Simulation summary

Within BEEF-vdW, GeSn (P-3m1, No. 164) is found to have an atomic volume of 31 Å^3/atom. Within PBEsol+DMFT, C2PSeTi4 (P-6m2, No. 187) is found to have a calculated band gap of 0.0 eV. Within r²SCAN, AsBa2Cs2Sb (P4mm, No. 99) (at 2 GPa) is found to have an atomic volume of 44 Å^3/atom. Sr4SeTeS2 (Cmmm) was studied in HISS+SOC (remark: doubtful), where its electron effective mass m* equals 0.37 mₑ. As4Be2SiSn (I-4, No. 82) was studied in HISS, where its single-crystal elastic constant C13 equals 51.12 GPa, its single-crystal elastic constant C33 equals 139.8 GPa, its single-crystal elastic constant C44 equals 70.90 GPa, its VRH Poisson's ratio equals 0.207, its longitudinal wave speed cL in a polycrystal equals 5.778 km/s and its polycrystalline shear wave velocity equals 3.511 km/s. Within GGA-PBEsol, Ta2Cu (Fmmm) is found to have a calculated band gap of 0.0 eV. orthorhombic BaSi2 (+1.6% biaxial strain in the (010) plane) was studied in evGW@r2SCAN, where its calculated band gap equals 1.6 eV. When unstrained BaSi2 (Pnma) is measured, the band gap is 1.24 eV (diffuse reflectance). Within GGA-PBEsol, Hg2MgO6Zn3 (Pm, No. 6) is found to have a calculated band gap of 0.7 eV. Within DD-r2SCANH, LiF (Fm-3m) is found to have a calculated lowest direct bandgap of 15.54 eV. Measurements on LiF (Fm-3m) find a band gap of 14.0 eV. NaAg2ScCl6 (R-3) (+2% uniaxial strain along [1-100]) was studied in AM05, where its calculated band gap equals 2.9 eV. AuGePdSiSr (C2, No. 5) was studied in HSE, where its calculated band gap equals 0.0 eV. Within HSE, BaCa3Zn2 (P4mm, No. 99) (on the lattice of BaSr3Zn2) (remark: doubtful) is found to have a DOS within ~0.2 eV of EF of 0.921 states/eV per atom.